Q: What does HSE06 give for Li7NbO6 in R3?
A: The phonon thermal conductivity in the direction of highest conductivity at 300 K from HSE06 Boltzmann transport calculations is 4.22 W/(m K).

Q: What does HSE06 give for AgInTeS in I2₁2₁2₁?
A: The phonon thermal conductivity in the direction of highest conductivity at 300 K from HSE06 Boltzmann transport calculations is 0.94 W/(m K).

Q: What does HSE06 give for HfNF in P21/c?
A: The phonon thermal conductivity in the direction of highest conductivity at 300 K from HSE06 Boltzmann transport calculations is 6.37 W/(m K).

As measured, CaMgSiO4 (Pnma) has a thermal conductivity of 3.31 W/(m K) (polycrystal, 98.3% dense, 308 K, steady state on a machined disk).
Task: estimate the HSE06 result for monticellite (CaMgSiO₄) in Pnma (temperature: 300).
Answer: phonon thermal conductivity in the direction of highest conductivity at 300 K from HSE06 Boltzmann transport calculations 6.71 W/(m K), κL,avg (300 K, isotopically pure, BTE, HSE06) 6.04 W/(m K), proportion of heat-carrying phonon scattering due to 4-phonon interactions at 300 K (Peierls-Boltzmann equation, HSE06 hybrid functional) 6.4 %, phonon mean-free-path at a normalised accumulated thermal conductivity of 0.5 at 300 K (Peierls–Boltzmann equation, HSE06) 22.7 nm, κph(300 K) along a from HSE06 Boltzmann transport calculations 4.44 W/(m K) and lattice thermal conductivity κb at 300 K from HSE06 BTE calculations 6.71 W/(m K)

Q: What does HSE06 give for BaHfSi₃O₉ in P6̄c2 (temperature: 300)?
A: The phonon thermal conductivity in the direction of highest conductivity at 300 K from HSE06 Boltzmann transport calculations is 3.52 W/(m K), the κL,avg (300 K, isotopically pure, BTE, HSE06) is 2.61 W/(m K), the proportion of heat-carrying phonon scattering due to 4-phonon interactions at 300 K (Peierls-Boltzmann equation, HSE06 hybrid functional) is 7.4 %, the phonon mean-free-path at a normalised accumulated thermal conductivity of 0.5 at 300 K (Peierls–Boltzmann equation, HSE06) is 26.3 nm, the κph(300 K) along a from HSE06 Boltzmann transport calculations is 2.15 W/(m K) and the lattice thermal conductivity κb at 300 K from HSE06 BTE calculations is 2.15 W/(m K).

Task: estimate the HSE06 result for CuHg₂InSe₄ in I4̄ (temperature: 300) (remark: k-mesh untested).
Answer: phonon thermal conductivity in the direction of highest conductivity at 300 K from HSE06 Boltzmann transport calculations 1.30 W/(m K), κL,avg (300 K, isotopically pure, BTE, HSE06) 1.26 W/(m K), κph(300 K) along a from HSE06 Boltzmann transport calculations 1.23 W/(m K), lattice thermal conductivity κb at 300 K from HSE06 BTE calculations 1.23 W/(m K) and lattice thermal cond. κ_latt ∥ c (T = 300 K, HSE06, Boltzmann eq.) 1.30 W/(m K)

Q: What does HSE06 give for K₂NaAlP₂ in Ibam?
A: The phonon thermal conductivity in the direction of highest conductivity at 300 K from HSE06 Boltzmann transport calculations is 3.52 W/(m K).

Q: What does HSE06 give for ordered Mg₀.₅Zn₀.₅SiP₂ in I4̄?
A: The phonon thermal conductivity in the direction of highest conductivity at 300 K from HSE06 Boltzmann transport calculations is 19.57 W/(m K).